Computed values

[hybrid DFT (HSE06)] trigonal Ca2SnSe3 [P-3m1, #164]: a = 4.225 angstrom, lattice constant c = 10.44 angstrom, density = 4.486 g/cm³, mean nearest-neighbor separation = 2.987 angstrom, mean Se–neighbor distance (6 nearest neighbors) = 2.996 angstrom
[TASK] CaAl2C2 [P-3m1]: m_h* (harmonic average over directions) = 0.488 m0
[DFT (r2SCAN)] cubic MnNi2 [Fd-3m, #227] (remark: not the ground state; without LO-TO splitting): top zone-centre optical mode = 409 cm⁻¹
[BLYP] cubic ScRuNiIn [F-43m, #216]: atomic volume = 16.9 Å^3/atom
[hybrid DFT (HSE06)] rhombohedral Sc2InAl2N5 [R-3m, #166]: calculated energy band gap = 1.98 eV
[DFT-PBEsol] BaMg2S3 [P-3m1]: enthalpy of formation = -1.59 eV/atom
[DFT-PBEsol] Ti2Ni3 [C2/m]: atomic volume = 12.3 Å^3/atom
[hybrid DFT (HSE06)] trigonal Mg3Cd3Se5Te [P3m1, #156], -1.6% [0001] uniaxial strain: mean transverse strain ε_trans = 0.487 %
[mBJ] monoclinic magnesium metagermanate [P21/m, #11], biaxial ε_∥ = +2.4%, (001) plane: calculated minimum direct band gap = 5.460 eV; vs lab value: unstrained MgGeO3 (Pbca): optical gap = 5.68 eV (polycrystal, 295 K, diffuse reflectance)
[DFT (r2SCAN)] Hg4SeTe3 [R3m]: lowest zone-center optical phonon frequency (negative if imaginary) = 16.39 cm⁻¹
[PBEsol+D3] CdI2-type SiS2 [P-3m1], +2.25% uniaxial strain along [11-20], other dimensions held (remark: without LO-TO splitting): top zone-centre optical mode = 562 cm⁻¹; vs lab value: unstrained SiS2 (bulk chain structure of edge-sharing tetrahedra, Ibam): highest zone-centre phonon = 630 cm⁻¹ (Raman)
[DFT-PBEsol] hexagonal Ni3In [P63/mmc, #194], biaxial ε_∥ = +1.5%, (11-20) plane: total magnetic moment per atom = 0.13 μ_B/atom
[DFT (r2SCAN)] B2 VRu, (110) in-plane biaxial strain of +3%, no out-of-plane cell relaxation: mean nearest-neighbor separation = 2.612 angstrom, minimum first-shell distance around Ru = 2.612 angstrom, largest Ru–ligand distance in the first coordination shell = 2.664 angstrom
[r2SCANh] tetragonal ordered Mg0.5Cd0.5Se [P-4m2, #115]: calculated minimum direct band gap = 2.588 eV
[DFT-PBEsol] Sc3Al4Ge2 [P-62m], on the lattice of Y3Al4Ge2: room-temperature resistivity = 98.7 μΩ-cm
[DFT (r2SCAN)] rhombohedral CdIn4P4Se [R3m, #160]: lowest zone-center optical phonon frequency (negative if imaginary) = 32.73 cm⁻¹